Computed values

| Crystal | Space group | Case | Functional | Remark | Magnetic moment [μB per atom] | expt. |
|---|---|---|---|---|---|---|
| Rb3NiO2 | #136 | magnetic moments reversed on every other (001) plane | DFT-LDA | - | 0.00 | - |
| HfCo2Sn | #221 | - | GGA-PBEsol | doubtful | 0.31 | HfCo2Sn (Fm-3m): saturation moment per atom = 0.5025 μB (polycrystal, SQUID magnetometry) |
| MnIr2Ge | #225 | using the ZnIr2Ge cell parameters | GGA-PBEsol | - | 1.24 | - |
| Mn2Pt3Pd3 | P1 | - | MS-PBEl | - | 0.00 | - |
| Co2Pb3 | #164 | - | r²SCAN+rVV10 | - | 0.53 | - |
| paramontroseite VO2 | - | (010) in-plane biaxial strain of -1.6% | PBEsol+SOC | - | 0.33 | - |
| Co2O3 | #206 | using the Mn2O3 cell parameters | DFT-LDA | - | 0.56 | - |
| Co2Sn3 | #116 | - | GGA-PBEsol | doubtful | 0.20 | - |
| Fe5CoNi | #8 | (100) in-plane biaxial strain of -4.5% | optB88-vdW | - | 2.19 | - |
| UNiGa | #189 | - | DFT-LDA | - | 0.54 | saturation moment per atom = 0.433 μB (single crystal, along c) |
| IrNi7 | #225 | [001] axis strained uniaxially by +3% | DFT-LDA | - | 0.41 | - |
| NaReF6 | #225 | - | PBEsol+SOC | - | 0.23 | - |
| TaCoS2 | #14 | pressurized to 6 GPa | rev-vdW-DF2 | - | 0.12 | - |
| Ba2CaRuSe6 | #87 | (001) in-plane biaxial strain of -1.2% | GGA-PBEsol | - | 0.00 | - |
| BaCuMnSe3 | #11 | - | HSE06 hybrid DFT | - | 0.67 | - |
| VCo5Al2 | #166 | - | r2SCAN meta-GGA | doubtful | 0.86 | - |
| Zr2TiCu3 | #123 | - | WC | - | 0.09 | - |
| ordered MnSe0.2Te0.8 | #119 | using the Cd5SeTe4 cell parameters | DFT-LDA | - | 2.50 | - |
| wolframite-type NiMoO4 | - | +1.6% strain along [010], no Poisson relaxation | HSE06 hybrid DFT | - | 0.33 | - |
| Fe3Ni | P2/m | +1% uniaxial strain along [100] | LDA (VWN) | - | 1.97 | - |
| FeRhNi2 | #123 | - | r2SCAN meta-GGA | - | 1.37 | - |
| Fe3Au8 | #12 | ferromagnetic order | r²SCAN+rVV10 | - | 0.92 | - |
| TaRhCoPt | Pmmm | - | DFT-LDA | - | 0.06 | - |
| ZnFe2O4 | #74 | - | r2SCAN meta-GGA | - | 0.00 | - |